Simulation summary

| Crystal | Symmetry | Case | expt. | Functional | Remark | Result |
|---|---|---|---|---|---|---|
| AgIr2PtW4 | Pmm2 | -0.5% biaxial strain in the (001) plane | - | r²SCAN | - | mean atomic volume 15.2 Å^3/atom |
| CCr2O4Ti2Zr | Imm2 | - | - | r²SCAN | doubtful | mean atomic volume 10.3 Å^3/atom |
| GePb11 | P31m | - | - | HSE | - | density of states N(E) averaged over approximately E_F ± 0.4 eV 0.272 states/eV per atom |
| GaY | Cmcm | +1% uniaxial strain along [100] | GaY (Cmcm): a = 4.302, b = 10.86, c = 4.073 Å (diffraction, on the paper's own axes) | r²SCAN | - | lattice parameter along the a axis 4.382 Å; cell length b 10.83 Å; c-axis length 4.051 Å; ρ_calc 5.484 g/cm3; mean nearest-neighbour distance 2.830 Å; distance from gallium to the closest atom in its first coordination shell 2.599 Å |
| CoIr9Ru2 | P4/mmm | +1% biaxial strain in the (100) plane | - | r²SCAN | doubtful | largest atomic spin magnetic moment 1.953 μ_B |
| AgCuGa2S3Te | Cm | - | - | GGA-PBEsol | doubtful: two programs disagree under PBEsol | mean atomic volume 21.4 Å^3/atom |
| Cd3Zn4S3Te4 | R3m | - | - | Stillinger-Weber (force field) | - | mean atomic volume 26.5 Å^3/atom |
| Fe4Ga5Ir | P4/mmm | - | - | OFR2 | - | density of states N(E) averaged over approximately E_F ± 0.2 eV 0.842 states/eV per atom; degree of spin polarisation around E_F -64.60 %; largest atomic spin magnetic moment 1.011 μ_B |